Simulation summary

Compound, Symmetry, Case, Method, Result, measured
tetragonal Mo₂Si, "I4/mcm, no. 140", (112)-oriented surface, r2SCAN, surface energy 2.48 J/m2, -
tetragonal CuCr₂O₄ (copper chromite), "I4₁/amd, no. 141", -, r2SCAN+U, shear modulus 83 GPa; Young's modulus 218 GPa, -
ZrFe4Si2, Pnnm, -, r2SCAN, formation energy -0.41 eV/atom, -
orthorhombic Mn₂IrAl, "Pmmn, no. 59", -, r2SCAN, formation energy -0.54 eV/atom, -
trigonal Mg₂PdF₆, "P3̄1m, no. 162", -, r2SCAN, density 4.22 g/cm³; energy above competing phases 36 meV/atom; cohesive energy 4.41 eV/atom, -
monoclinic Zr₅P₁₀O₂₈F₁₄, "C2/m, no. 12", -, r2SCAN+rVV10, volume 13.5 Å³/atom, -
orthorhombic MnIrB, "Amm2, no. 38", -, r2SCAN, density 12.43 g/cm³; energy above competing phases 71 meV/atom; cohesive energy 5.89 eV/atom; states at Fermi level 0.30 per eV per atom, -
monoclinic Sn₃O₅Te, "P2/m, no. 10", -, r2SCAN+rVV10, magnetic moment 0.00 μB/atom, -
monoclinic Zr₃Nb₄N₈, "Cm, no. 8", -, r2SCAN, volume 11.8 Å³/atom, -
monoclinic ordered PdSe₀.₅S₀.₅, "P2₁/c, no. 14", -, r2SCAN+rVV10, volume 18.5 Å³/atom, -
CuSiO3, Pmma, start: r²SCAN, DFT (r2SCAN), band gap of the r2SCAN run from which G0W0 starts 1.65 eV, -
monoclinic Zn₂In₂NbN₅, "P2₁, no. 4", -, r2SCAN, formation energy -0.40 eV/atom, -
Fe2P-type Pt₂Ge, -, -, r2SCAN, formation energy -0.36 eV/atom, -
hexagonal Nb₃Te₄, "P6₃/m, no. 176", -, r2SCAN+rVV10, volume 26.0 Å³/atom, volume 25.69 Å³/atom (diffraction)
tetragonal SrMn₂Co₂Ge₃, "P4mm, no. 99", (101)-oriented surface, r2SCAN, surface energy 0.82 J/m2, -
cubic Sc₃Co₈Ni₁₂P₆, "Fm3̄m, no. 225", -, r2SCAN, volume 11.5 Å³/atom, -